Calculated properties

When BaTaRhO6 (P312) is calculated with DFT-LDA, the volume per atom is 14.6 Å³/atom. We ran GGA-PBEsol on VFeIr2 (Pmmm) (remark: without LO-TO splitting) and found that its highest Γ-point phonon frequency is 266 cm-1. We ran DFT-LDA on TaTi4W5 (P4/mmm) and found that its DOS within ~0.2 eV of EF is 1.454 states/eV per atom. When CdCu4O5 (I4/mmm) is calculated with r²SCAN, the density ρ is 7.266 g/cm^3, the mean NN distance is 2.010 Å, the unit cell dimension a is 3.108 Å, the lattice parameter c is 21.12 Å and the average Cu-site bond length (6 nearest neighbors) is 2.149 Å. We ran r²SCAN on IrSb2 (Fm-3m) and found that its DOS within ~0.2 eV of EF is 0.450 states/eV per atom and its average Fermi velocity is 7.324 10⁵ m/s. We ran OFR2 on InGeBi (Cm) and found that its DOS within ~0.2 eV of EF is 0.428 states/eV per atom. We ran GGA-PBEsol on Zn2Cd2SSeTe2 (Amm2) (-2.4% biaxial strain in the (001) plane) and found that its direction-averaged hole mass mh (harmonic mean) is 0.136 m₀, its energy relative to the unstrained structure is 6.157 meV/atom and its mean biaxial stress (tension positive) is -1.465 GPa. When HfNbPt2S8 (P2/m) is calculated with r2SCAN+D3(BJ), the DOS within ~0.4 eV of EF is 0.368 states/eV per atom. We ran r²SCAN on Ge3Si2C (P3m1) (uniaxially strained by +3% along [0001]) and found that its theoretical band gap Eg is 0.00 eV. When Ta2Ni12Si7 (P-3) is calculated with MACE-MPA-0 (machine-learned potential), the single-crystal elastic constant C44 is 101.6 GPa, the isotropic Poisson ratio (VRH) is 0.331, the polycrystalline longitudinal elastic wave velocity vl is 5.739 km s⁻¹, the S-wave velocity of the polycrystalline material is 2.883 km s⁻¹ and the Debye characteristic temperature from elastic data is 419.9 K. We ran MACE-MPA-0 (machine-learned potential) on Sc3Pt2Ag (P4/mmm) and found that its incompressibility is 102 GPa. We ran r²SCAN on PtNi2Ga (I-4m2) (at 7.5 GPa) and found that its volume change is -3.180 %. When MnCoNi4 (Pmmm) is calculated with GGA-PBEsol, the ΔEf is 0.00 eV per atom. We ran GW (G0W0 from PBEsol) on Mg2SbP3 (Cmc2_1) and found that its theoretical band gap Eg is 1.53 eV. When MgHg2Te3 (P-3m1) is calculated with BLYP, the volume per atom is 30.0 Å³/atom. We ran r2SCAN+rVV10 on CuAsN2 (I-42d) (remark: doubtful: the gap is so narrow that the bands may be crossed or inverted) and found that its theoretical band gap Eg is 0.09 eV. When In3B2As5 (Imm2) ((100) biaxial strain, ε = -1.5%) is calculated with r²SCAN, the unit cell dimension a is 3.909 Å, the lattice parameter b is 19.11 Å, the lattice parameter c is 5.687 Å, the density ρ is 5.791 g/cm^3, the mean NN distance is 2.257 Å and the shortest As–neighbor distance in the first coordination shell is 2.062 Å. We ran HSE on CaNbS3 (Pm-3m) (on the lattice of SrNbS3) and found that its DOS within ~0.2 eV of EF is 0.235 states/eV per atom. We ran GGA-PBEsol on YRh2GaGe (P4/nmm) and found that its DOS within ~0.2 eV of EF is 0.613 states/eV per atom. When Mo4InAlC2 (P-6m2) is calculated with PET-OMat-S (machine-learned potential), the volume per atom is 14.1 Å³/atom. When Ni2MoGe2Si4 (C222) is calculated with r²SCAN, the volume per atom is 13.7 Å³/atom. When LaInSe2 (R3m) is calculated with HSE, the theoretical band gap Eg is 1.71 eV. When SiS (Cmc21) (+2.25% uniaxial strain along [100]) is calculated with rVV10, the volume per atom is 22.5 Å³/atom. We ran DFT-LDA on K2MgCl2I2 (I4/mmm) and found that its S-wave velocity of the polycrystalline material is 1.855 km s⁻¹ and its Debye characteristic temperature from elastic data is 200.0 K. When PtPdSb4 (P4/mmm) is calculated with PET-OMat-S (machine-learned potential), the volume per atom is 24.3 Å³/atom. When AgAlSe2 (P-4m2) ((001) biaxial strain, ε = +3%) is calculated with r2SCAN+D3(BJ), the volume per atom is 24.8 Å³/atom. As measured, unstrained AgAlSe2 (I-42d) has a volume of 23.83 Å³/atom (diffraction). When ZnHg4S2Se3 (Imm2) is calculated with r²SCAN, the volume per atom is 26.8 Å³/atom. When Mn2Ge (P6_3/mmc) (under uniaxial strain of -3% in the [0001] direction, other dimensions fixed) is calculated with r²SCAN, the theoretical band gap Eg is 0.00 eV. When Pt2CoAl3 (P4/mmm) is calculated with GGA-PBEsol (remark: without LO-TO splitting), the highest Γ-point phonon frequency is 353 cm-1. When Pd8Al (I4/mmm) (at 3 GPa) is calculated with MACE-MPA-0 (machine-learned potential), the volume per atom is 14.9 Å³/atom. When Ti2InN (P63/mmc) (-1.5% biaxial strain in the (0001) plane) is calculated with MS-PBEl, the volume per atom is 14.1 Å³/atom. When Cd2PCl (R3m) is calculated with PET-OMAD-S (machine-learned potential), the polycrystalline shear modulus in the Voigt-Reuss-Hill approximation is 11.16 GPa, the Young's modulus E in the Hill approximation is 30.08 GPa, the single-crystal elastic constant C11 is 77.94 GPa, the single-crystal elastic constant C12 is 45.46 GPa, the single-crystal elastic constant C13 is 13.48 GPa and the single-crystal elastic constant C33 is 34.92 GPa.